First-principles data

compound & symmetry & case & functional & remark & net spin moment [μB per atom] & experimental value \\
\hline
orthorhombic Co2 Cu3 Ni2 & #44 & - & vdW-DF2 & - & 0.55 & - \\
tetragonal Al1 Co1 Cu5 & #107 & - & r²SCAN & - & 0.25 & - \\
tetragonal Hg1 Mn6 Se7 & #119 & - & r²SCAN & - & 2.14 & - \\
rock-salt CrC & - & -3% equibiaxial strain in (001), other strain components zero & AM05 & - & 0.00 & - \\
tetragonal Am1 Cl1 O1 & #129 & under uniaxial strain of +2.25% in the [110] direction & HSE & - & 2.00 & - \\
monoclinic Mn1 O4 Zr1 & #14 & pressurized to 3 GPa & HSE & - & 0.00 & - \\
UAu2 & P6/mmm & - & DFT-LDA & not the ground state & 0.67 & - \\
Cs2RhCl2Br4 & I4/mmm & - & GGA-PBEsol & - & 0.10 & - \\
orthorhombic Fe1 O4 Si4 & #65 & - & r2SCAN+rVV10 & - & 0.28 & - \\
O & P42/mnm & at 6 GPa & LDA+SOC & - & 0.97 & - \\
tetragonal Co1 La1 Pt1 Si2 & #129 & in the ferromagnetic phase & GGA-PBEsol & - & 0.09 & - \\
tetragonal Hf1 In1 V2 & #123 & in the HfZr$_2$In lattice & r²SCAN & - & 1.22 & - \\
cubic F3 V1 & #221 & moments aligned in the same direction & HSE & - & 0.50 & - \\
cubic Co1 Eu1 Zn3 & #221 & pressurized to 15 GPa & r²SCAN & - & 1.33 & - \\
monoclinic Co7 Fe2 Pt3 & #8 & - & GGA-PBEsol & - & 1.51 & - \\
tetragonal ordered TiMnIrGa$_{0.5}$Al$_{0.5}$ & #115 & in the Ti$_2$Mn$_2$Co$_2$GaAl lattice & GGA-PBEsol & - & 0.22 & - \\
trirutile Ta$_2$VO$_6$ & - & +1% biaxial strain parallel to (100) & GGA-PBEsol & not the ground state & 0.33 & - \\
tetragonal As1 Mn1 O1 Zn1 & #129 & udud magnetic order & r²SCAN & - & 0.00 & - \\
MnBPb & P21/m & spins 90° spiral & DFT-LDA & - & 0.00 & - \\
cubic Mg1 Mn1 Rh2 & #225 & - & DFT-LDA & not the ground state & 0.89 & - \\
ilmenite NiTiO3 & R-3 & - & PBEsol0 & not the ground state & 0.40 & saturation moment per atom 0.446 μB (in a saturating field, 1.5 K, pulsed-field magnetisation) \\
MnCo2Zn & Fm-3m & - & GGA-PBEsol & - & 0.81 & - \\
monoclinic Hf1 Pt2 Se8 V1 & #10 & alternating spin-up and spin-down (001) planes & HSE06+D3(BJ) & - & 0.00 & - \\
Fe5Pt6Pd & Cmmm & - & TM & - & 1.50 & - \\